First-principles data

GGA-PBEsol gives ordered Hf$_{0.5}$Ti$_{0.5}$WO$_{4}$ (Pm, monoclinic) (-3% uniaxial strain along [010]) a largest W–ligand distance in the first coordination shell of 2.069 Å and a mean ε$_{trans}$ of 0.918 %.
PET-OMAD-S (machine-learned potential) predicts that ScTlS$_{2}$ (P6$_{3}$/mmc, hexagonal) (+2% biaxial strain in the (10-10) plane) has an elastic strain energy of 5.940 meV/atom and an average in-plane stress (tensile positive) of 2.079 GPa.
PBE+D3(BJ) predicts that Mo$_{3}$SnS$_{8}$ (Pmm2, orthorhombic) (+1.2% biaxial strain in the (010) plane) (remark: doubtful: the average over energy may be far from the value at the Fermi level itself, and can even change the other way) has a DOS near E$_{F}$ (about ±0.4 eV) of 0.217 states/eV per atom.
MACE-MPA-0 (machine-learned potential) predicts that zinc-blende ZnS (F-43m, cubic) (at 2 GPa) has an atomic volume of 19.7 Å3/atom. Measurements on ZnS (F-43m) at ambient pressure find a volume of 19.84 Å³/atom (diffraction).
GGA-PBE gives hcp Al (P6$_{3}$/mmc, hexagonal) a lowest ω$_{opt}$(Γ) (< 0 if imaginary) of 131.5 cm^-1.
GGA-PBEsol gives NiSBr (Pmmn, orthorhombic) a calculated energy gap of 0.00 eV.
LAK gives Li$_{2}$BiNbS$_{6}$ (R3, rhombohedral) a DOS near E$_{F}$ (about ±0.2 eV) of 0.537 states/eV per atom.
GGA-PBEsol predicts that GaAlO$_{3}$ (R3, rhombohedral) (+3% biaxial strain in the (0001) plane) has an out-of-plane strain ε$_{⊥}$ for the (0001) orientation of -1.732 %.
GGA-PBEsol gives BaAg$_{5}$ (P6/mmm, hexagonal) (+1.6% biaxial strain in the (0001) plane) an a-axis lattice constant of 5.824 Å, a lattice parameter c of 4.482 Å, a ρ of 8.535 g cm⁻³, an average nearest-neighbor distance ⟨d$_{NN}$⟩ of 2.895 Å, a shortest Ba–neighbor distance in the first coordination shell of 3.363 Å and a largest Ba–ligand distance in the first coordination shell of 3.674 Å. As measured, unstrained BaAg5 (D2d, P6/mmm) has a = 5.71, c = 4.64 Å.
rev-vdW-DF2 predicts that NbWS$_{2}$Se$_{2}$ (P-6m2, hexagonal) (+3% uniaxial strain along [11-20]) has a DOS near E$_{F}$ (about ±0.2 eV) of 0.477 states/eV per atom.
LDA predicts that Ge8SiC (Imm2) (+3.38% shear strain between [100] and [010]) (remark: doubtful) has a DOS near E$_{F}$ (about ±0.2 eV) of 0.105 states/eV per atom.
B3LYP predicts that YInAlN3 (P3m1) has a calculated energy gap of 3.19 eV.
SCAN predicts that KNaSe (F-43m, cubic) (on the lattice of RbNaSe) has a calculated energy gap of 2.25 eV.
PET-OMat-S (machine-learned potential) predicts that Au4In7Bi (Amm2) (+2.4% biaxial strain in the (100) plane, other dimensions held) has an elastic strain energy of 8.858 meV/atom and an average in-plane stress (tensile positive) of 2.172 GPa.
GGA-PBE predicts that Mn$_{2}$OSe (P-6m2, hexagonal) (at 6 GPa) (remark: doubtful) has an a-axis lattice constant of 3.634 Å, a lattice parameter c of 17.02 Å, a ρ of 5.241 g cm⁻³, an average nearest-neighbor distance ⟨d$_{NN}$⟩ of 2.192 Å and a mean distance between the Mn site and its first-shell neighbors of 2.245 Å.
GGA-PBEsol gives B3 AlSb a ΔE$_{f}$ of -0.12 eV atom⁻¹. Experiment gives it a formation enthalpy of -50.2 kJ/mol.
GFN1-xTB (tight binding) predicts that CoNi$_{3}$Si$_{8}$ (Pm-3m, cubic) (+1.6% biaxial strain in the (110) plane) has an elastic strain energy of 2.883 meV/atom and an average in-plane stress (tensile positive) of 1.885 GPa.
GGA-PBE predicts that cubic BaZrO3 (Pm-3m) (at 3 GPa) has a lowest ω$_{opt}$(Γ) (< 0 if imaginary) of 107.4 cm^-1.
HSE06@PBE predicts that CdHgS2 (P3m1) (-3.6% biaxial strain in the (10-10) plane, other dimensions held) has a calculated energy gap of 1.26 eV.
WC gives rhombohedral LaFeO$_{3}$ (spins ferromagnetic) a calculated energy gap of 0.00 eV.
r²SCAN gives TaWC$_{2}$ (Pmm2, orthorhombic) (-1% biaxial strain in the (001) plane) a largest C–ligand distance in the first coordination shell of 2.265 Å and an out-of-plane strain ε$_{⊥}$ for the (001) orientation of 0.666 %.
HSE06@PBE predicts that ordered Ge$_{0.5}$Si$_{0.5}$O$_{2}$ (I-4, tetragonal) (+0.75% biaxial strain in the (001) plane) has a calculated direct band gap of 6.546 eV.
GGA-PBE predicts that Lu2Ni12AsP6 (Pm) has an atomic volume of 12.4 Å3/atom.
r²SCAN predicts that HfCoPdSi$_{2}$ (Cmme, orthorhombic) has a ΔE$_{f}$ of -0.68 eV atom⁻¹.